With DFT (r2SCAN), we obtain for Th₂Co₁₅Ni₂ (R-3m) an E_form of -0.07 eV/atom.
Calculations on ScHfGe₄ (Amm2) with DFT (r2SCAN) yield a bulk elastic modulus of 101 GPa.
With DFT (r2SCAN), we obtain for Th₃Mn₂Co₂Si₄ (Immm) a density ρ of 8.43 g cm⁻³, an atomisation energy per atom of 5.41 eV/atom and a density of states at the Fermi level of 0.651 per eV per atom.
Calculations on Y₂Co₁₅Ni₂ (C2/m) with DFT (r2SCAN) yield a highest magnetic moment on any atom of 1.97 Bohr magnetons, a saturation magnetic polarisation Js of 1.29 T, an abs((N_↑ − N_↓)/(N_↑ + N_↓)) at EF of 62 % and a FM stabilisation energy against the most favourable competing order of 97 meV per magnetic atom.
With DFT (r2SCAN), we obtain for Fe₂IrO₆ (P4₂/mnm) a current spin polarization P (maximized over direction) of 21 %, a largest altermagnetic splitting between spin-up and spin-down bands of 0.75 eV, a mean altermagnetic spin-splitting energy ⟨ΔE⟩ of 0.079 eV and an E(lowest non-altermagnetic order) − E(lowest altermagnetic order) of 1.7 meV per magnetic atom.
Calculations on Cu3Hg2S2Cl3 (C2/m) with r²SCAN+rVV10 yield a magnetic moment per atom of 0.00 μB per atom.
Calculations on TlPO₃ (P-42₁c) with r²SCAN+rVV10 yield a magnetic moment per atom of 0.00 μB per atom.
Calculations on EuYON (P4/mmm) with DFT (r2SCAN) (remark: the magnetic order is undecided) yield a magnetic moment per atom of 0.00 μB per atom.
With r²SCAN+rVV10, we obtain for ScHBr₂ (P6₃/mmc) a density ρ of 4.44 g cm⁻³, an energy above the convex hull of competing phases of -10 meV atom⁻¹ and an atomisation energy per atom of 3.91 eV/atom.
With r²SCAN+U fit to orders, we obtain for K₈Ni₂Mo₃O₁₆ (C2) (transition: Curie) a θCW (fit to energies of magnetic configurations) of 15 K.
Calculations on Cr₂RhO₄ (Fd-3m) with r²SCANh yield a band gap calculated with the r2SCANh hybrid functional of 2.28 eV and an Eg,dir − Eg (r2SCANh) of 0.16 eV.
Calculations on Ta₃B₄C (R-3m) with DFT-PBE yield a volume of 9.7 Å³ per atom.
Calculations on RbNiBr₃ (P6₃/mmc) with r²SCAN+U+rVV10 yield a density ρ of 4.48 g cm⁻³ and an energy above the convex hull of competing phases of -24 meV atom⁻¹.
With PBEsol+DMFT at 600 K with a fixed double counting, paramagnetic, we obtain for Ni8FeS8 (Fm-3m) (double counting: fixed, kelvin: 600) a DMFT spectral gap in the paramagnetic state of 0.0 eV, a correlation-induced mass enhancement calculated with DMFT of 1.6, a coefficient of the T-linear electronic heat capacity per formula unit in DMFT of 60.4 mJ/(mol K²), a largest PM-state long-lived site magnetic moment along one axis calculated with DMFT of 1.2 Bohr magnetons and a largest unscreened (instantaneous) local moment along one axis within DMFT of 2.17 Bohr magnetons.
With r²SCAN+rVV10, we obtain for Fe₂SeS₃ (Pm) a density ρ of 5.63 g cm⁻³, an energy above the convex hull of competing phases of 25 meV atom⁻¹ and an atomisation energy per atom of 4.12 eV/atom.
With DFT-PBEsol, we obtain for PmMgAg₂ (Fm-3m) an E_form of -0.29 eV/atom.
Calculations on CsZnAsO₄ (Pna2₁) with r²SCAN+rVV10 yield a magnetic moment per atom of 0.00 μB per atom.
Calculations on B2 TiRh with DFT-PBE yield a magnetic moment per atom of 0.00 μB per atom.
Calculations on β-PbO with hybrid DFT (HSE06) yield a calculated minimum direct band gap of 3.26 eV. Experimentally, PbO (P4/nmm) has a smallest direct gap of 2.84 eV (300 K, optical absorption).
Calculations on CuSc₂TiO₆ (P2₁/c) with r²SCAN+U yield a density ρ of 4.78 g cm⁻³ and an energy above the convex hull of competing phases of 59 meV atom⁻¹.
With r²SCAN+U, we obtain for ZnCo₂O₄ (I-4) a density ρ of 4.48 g cm⁻³ and an energy above the convex hull of competing phases of 277 meV atom⁻¹.
Calculations on SrPd₂GaAl (I4mm) with DFT (r2SCAN) yield an E_form of -0.73 eV/atom.
With r²SCAN+U, we obtain for CuMnF4 (P-1) a density ρ of 4.42 g cm⁻³ and an energy above the convex hull of competing phases of 25 meV atom⁻¹.
Calculations on Hf₄Rh₃B₃ (Pm-3m) with DFT (r2SCAN) yield a volume of 14.8 Å³ per atom.
With hybrid DFT (HSE06), we obtain for Be₂SeS (Pna2₁) an E_form of -1.05 eV/atom.
With hybrid DFT (HSE06), we obtain for ZnSiAsP (I2₁2₁2₁) a calculated band gap Eg of 1.79 eV.
Calculations on PbCl₂ (P4₂/mnm) with DFT (r2SCAN) yield a magnetic moment per atom of 0.00 μB per atom.
With r²SCANh, we obtain for cubic CaTiO3 (Pm-3m) a calculated band gap Eg of 3.18 eV. In the lab, CaTiO3 (perovskite, Pnma) shows a band gap of 3.56 eV.
With BEEF-vdW, we obtain for AgFe(CO₃)₂ (R-3) (compare: mixture) a DFT formation energy E_form (BEEF-vdW) of -1.144 eV/atom, a BEEF-vdW ensemble standard deviation of the formation energy of 0.143 eV/atom, a spread of ΔE = E − E(competing-phase mixture) of 30 meV atom⁻¹ and an ensemble probability of stability against decomposition into its competing phases of 5 %.
Calculations on CePtBi (P6₃mc) with DFT (r2SCAN) yield a density ρ of 11.79 g cm⁻³, an energy above the convex hull of competing phases of 88 meV atom⁻¹, an atomisation energy per atom of 5.01 eV/atom and a density of states at the Fermi level of 0.01 per eV per atom.
Calculations on Li3Y2AsP2 (R-3m) with DFT (r2SCAN) yield a volume of 18.3 Å³ per atom.
With DFT (r2SCAN), we obtain for Cs₅AuSn₄ (P-1) a density ρ of 4.42 g cm⁻³, an energy above the convex hull of competing phases of 31 meV atom⁻¹ and an atomisation energy per atom of 2.36 eV/atom.